Computed values

## IrTiO4 (space group Cmmm, no. 65)
r²SCAN results
net magnetization: 0.00 μB/atom

## PtY4Te (space group Pnma, no. 62)
r²SCAN results
lowest E_f (antisite pair): 1.53 eV

## CuYTe2 (space group P3m1, no. 156)
HSE results
computed band gap: 1.18 eV
measured: CuYTe2 (low-temperature trigonal, P-3m1): band gap 0.6 eV (ceramic)

## Ni2MgSr (space group Pmma, no. 51)
r²SCAN results
net magnetization: 0.00 μB/atom

## alpha-Mo3Bi2O12
r²SCAN results
net magnetization: 0.00 μB/atom

## MnGa2S4 (space group I-4), (110) surface
r²SCAN results
remark: may be polar
surface energy γ: 0.69 J/m2

## Ca5Zr3F22 (space group P21212)
HSE results
computed smallest direct band-gap energy Eg,dir: 7.78 eV

## triclinic Mg2B2O5
the study of doping limits (r²SCAN, against HSE06's band edges) results
n-type Fermi-level pinning position below the conduction band edge: 1.57 eV
p-type doping limit above the VBM: 0.62 eV

## ZnHfN2 (space group P3m1), N vacancy
r²SCAN+rVV10, against HSE06's band edges results
donor ionisation energy (EC − ED): 0.77 eV
energy of the defect's acceptor level (E_VBM = 0): 2.65 eV
distance of the deepest charge transition level from the closer band edge: 0.77 eV

## Sc3Sb2Te (space group Immm), interstitial P
r²SCAN+rVV10 results
Eb of one added P atom: -1.78 eV
effective volume of one added phosphorus atom: 26.3 Å³
ΔM_tot of the cell on adding one P atom: 0.00 μ_B

## Cu2CaS2 (space group P-3m1, no. 164)
r²SCAN results
E_f: -1.10 eV/atom

## Ti3Ge (space group I-4, no. 82), (100) surface plane
LDA results
work function: 4.09 eV